Calculated properties

With DFT (PBEsol), we obtain for NbPS (Immm) (compare: mixture) an electronic band gap from the PBE functional revised for solids (PBEsol) of 0.00 eV. In experiments on NbPS (Immm), the band gap is 0 eV (a metal, no gap).